Task: estimate the DFT-LDA result for In<sub>6</sub>GaPAs<sub>6</sub> (space group No. 160) (remark: doubtful: it includes the strain energy of another functional's geometry).
Answer: formation enthalpy -0.2 eV/atom

Q: What does GGA-PBEsol give for Ca<sub>3</sub>Ga<sub>3</sub>Ge<sub>2</sub>SbO<sub>14</sub> (space group No. 150)?
A: The V/N is 13 Å3/atom.

Q: What does GGA-PBEsol give for LiZnPO4 (space group I-4) (+0.5% uniaxial strain along [100]) (remark: without LO-TO splitting)?
A: The highest Γ-point phonon frequency is 1002 cm⁻¹.

Task: estimate the r2SCAN meta-GGA result for Re<sub>3</sub>Si<sub>4</sub> (space group No. 139).
Answer: formation enthalpy -0.3 eV/atom

Task: estimate the r2SCAN+rVV10 result for WNi2 (space group P6/mmm).
Answer: V/N 12 Å3/atom

Q: What does PBEsol+D3(BJ) give for Sn<sub>2</sub>Pb<sub>3</sub>Si<sub>3</sub> (space group No. 35)?
A: The density of states within about 0.2 eV of the Fermi energy is 0.171 states/eV per atom.

Measurements on Mg2Si (Fm-3m) find a highest zone-centre phonon of 266.9 cm⁻¹ (300 K, infrared-active TO mode).
Q: What does PET-MAD-S 1.6 (machine-learned potential) give for Mg2Si (space group Fm-3m) (remark: without LO-TO splitting)?
A: The highest Γ-point phonon frequency is 283 cm⁻¹.

Q: What does SCAN0 give for MgHgSe<sub>2</sub> (space group No. 122)?
A: The computed E<sub>gap</sub> is 2.4 eV.

Q: What does GGA-PBEsol give for YPt<sub>2</sub>Zn (space group No. 139)?
A: The min. optical phonon freq. at Γ (imag. as negative) is 87.44 cm⁻¹, the phonon-limited basal-plane resistivity at 300 K is 23.28 micro-ohm cm, the phonon-limited resistivity along the c axis at 300 K is 7.005 micro-ohm cm, the electron-phonon coupling constant λ is 0.297 and the electron mean free path at 300 K is 11.65 nm.

Q: What does r2SCAN meta-GGA give for Si<sub>4</sub>As<sub>7</sub>N (space group No. 146)?
A: The volumetric mass density is 5.310 g/cc, the mean distance to the closest neighbouring atom is 2.240 Å, the lattice constant a is 8.294 Å, the cell length c is 10.25 Å, the mean nearest-neighbour distance of N is 1.973 Å and the mean nearest-neighbour distance of As is 2.359 Å.

Q: What does HSE06 hybrid DFT give for Cu<sub>2</sub>ZnSnSe<sub>3</sub>Te (space group No. 8) (-1.2% equibiaxial strain in (001)) (remark: doubtful)?
A: The computed E<sub>gap</sub> is 0.6 eV.

Q: What does DFT-LDA give for Mg<sub>3</sub>ZnO<sub>4</sub> (space group No. 129)?
A: The computed E<sub>gap</sub> is 2.7 eV.

Task: estimate the r2SCAN+SOC result for Heusler Ru<sub>2</sub>MnGa (remark: not the ground state).
Answer: net magnetic moment μ 0.6 Bohr magnetons per atom

Task: estimate the MS0 result for Na2MgZrS4 (space group P2/m).
Answer: formation enthalpy -1.6 eV/atom

Task: estimate the GW (G0W0@r2SCAN) result for BSe (boron monoselenide) (space group No. 166) (+1.6% equibiaxial strain in (0001)).
Answer: computed direct gap E<sub>g</sub>,dir 4.047 eV

Task: estimate the HSE06 hybrid DFT result for IrRhZn<sub>4</sub>Si<sub>2</sub> (space group No. 187).
Answer: computed E<sub>gap</sub> 0.0 eV

Q: What does r2SCAN meta-GGA give for BaCa<sub>2</sub>Bi<sub>2</sub> (space group No. 164)?
A: The V/N is 41 Å3/atom.

Task: estimate the HSEsol result for Zr<sub>8</sub>ZnCdGa<sub>2</sub> (space group No. 89).
Answer: density of states within about 0.4 eV of the Fermi energy 0.707 states/eV per atom and frequency of the highest optical mode at Γ in the computed cell 288.7 cm⁻¹

Task: estimate the r2SCAN+D3(BJ)+SOC result for InGaS<sub>3</sub> (space group No. 36).
Answer: formation enthalpy -0.9 eV/atom

Q: What does MACE-MPA-0 (machine-learned potential) give for Ba2Sr2InGa3Al4 (space group I4mm) (+4.5% shear strain between [110] and [001])?
A: The total energy per atom referenced to zero strain is 3.562 meV atom⁻¹ and the stress in shear is 0.893 GPa.

Q: What does DFT-LDA give for MnCdSe2 (space group R-3m) (on the lattice of MnHgSe2)?
A: The density of states within about 0.2 eV of the Fermi energy is 0.473 states/eV per atom, the Fermi velocity averaged over the Fermi surface is 3.747 10⁵ m/s, the near-E<sub>F</sub> spin polarization is -14.15 % and the largest atomic spin magnetic moment is 3.058 μB.

Task: estimate the GGA-PBEsol result for Mn<sub>2</sub>FeZn (space group No. 216).
Answer: near-E<sub>F</sub> spin polarization 39.16 %

Task: estimate the HISS result for LaCuS<sub>2</sub> (space group No. 156) (shear strain of +2.25% between the [0001] and [1-100] directions) (remark: without LO-TO splitting).
Answer: highest Γ-point phonon frequency 318 cm⁻¹

Q: What does revM06 give for NbRhSi (space group F-43m)?
A: The computed E<sub>gap</sub> is 2.7 eV.